{"compound": "auricupride (Cu3Au)", "method": "r²SCAN+D3", "c33 [GPa]": 217, "c44 [GPa]": 82.9, "c66 [GPa]": 82.9, "measured": "C44 = 66.3 GPa (single crystal)"}
{"compound": "L12 ScAl3", "method": "rVV10", "c33 [GPa]": 182, "c44 [GPa]": 73.4, "c66 [GPa]": 73.4}
{"compound": "orthorhombic Ba2YCu3O7", "method": "revPBE+D3", "c33 [GPa]": 156, "c44 [GPa]": 51.6, "c66 [GPa]": 85.7}
{"compound": "rutile MnF2", "space_group": "P42/mnm", "method": "vdW-DF3-opt2", "c33 [GPa]": 158, "c44 [GPa]": 25.8, "c66 [GPa]": 66.6, "measured": "C33 = 162.8 GPa (rutile, single crystal, ultrasonic light diffraction), C44 = 30 GPa (rutile, single crystal, ultrasonic light diffraction), C66 = 74.42 GPa (single crystal, 200 K, ultrasonic velocity)"}
{"compound": "B3 Ca4 La1 O10", "space_group": "Cm", "method": "LAK", "c33 [GPa]": 163, "c44 [GPa]": 33.9, "c66 [GPa]": 51.5}
{"compound": "hcp Gd", "method": "PBE", "c33 [GPa]": 69.6, "c44 [GPa]": 19.6, "c66 [GPa]": 22.8, "measured": "C33 = 71.23 GPa (quoted from Palmer), C44 = 20.8 GPa (single crystal)"}
{"compound": "fcc Ca", "space_group": "Fm-3m", "method": "HSEsol", "c33 [GPa]": 23.2, "c44 [GPa]": 17.4, "c66 [GPa]": 17.4, "measured": "C44 = 14 GPa (single crystal)"}
{"compound": "orthorhombic CaSnO3", "method": "vdW-DF3-opt2", "c33 [GPa]": 242, "c44 [GPa]": 71.2, "c66 [GPa]": 90.7}